Simulation summary

r2SCAN+rVV10 gives CsH2PO4 in P21/m a formation energy of -2.00 eV/atom. When CsH2PO4 (P21/m) is measured, the formation enthalpy is -374 kcal/mol (298 K).
DFT (PBEsol) gives BaO9Ti4 in No. 59 a formation energy of -3.17 eV/atom.
revTPSS predicts that B5CdK3O10 in No. 14 (remark: it relaxed far from the starting structure) has a formation energy of -2.23 eV/atom.
r2SCAN0 gives marcasite-type RuSb2 a formation energy of -0.51 eV/atom. Measurements on it find a formation enthalpy of -50.39 kJ/mol (powder, high-temperature direct synthesis calorimetry).
HSEsol gives KY(TeO3)2 in Pnma a formation energy of -1.96 eV/atom.
HSE06+D3 predicts that La2O6S in No. 15 has a formation energy of -2.93 eV/atom.
B3LYP gives orthorhombic perovskite GaNdO3 a formation energy of -2.83 eV/atom.
vdW-DF3-opt2 gives Ba3ClInS4 in No. 140 a formation energy of -1.94 eV/atom.
r2SCAN meta-GGA gives Rb2CuVS4 in Fddd a formation energy of -1.22 eV/atom.
revPBE+D3 predicts that NaH in Fm-3m has a formation energy of -0.28 eV/atom. In the lab, NaH (Fm-3m) shows a formation enthalpy of -56.3 kJ/mol, or -0.292 eV per atom (at 298 K, from a table of selected values).
optB86b-vdW gives β-HPd a formation energy of -0.06 eV/atom.
MACE-MPA-0 (a learned potential that was trained on PBE), at its own relaxed structure and not DFT's gives tolbachite (Cl2Cu) a formation energy of -0.50 eV/atom. In the lab, it shows a formation enthalpy of -220 kJ/mol, or -0.76 eV/atom (298 K).
vdW-DF3-opt2 gives orthorhombic LaO3Sc in No. 62 a formation energy of -3.77 eV/atom.
HSE06+D3 gives EuBiW2O9 in Pnma a formation energy of -2.19 eV/atom.
r2SCAN meta-GGA predicts that cubic ClNaO3 has a formation energy of -0.69 eV/atom. In the lab, it shows a formation enthalpy of -365.8 kJ/mol (cubic).
PBE0 gives I3PbTl in No. 63 a formation energy of -0.75 eV/atom.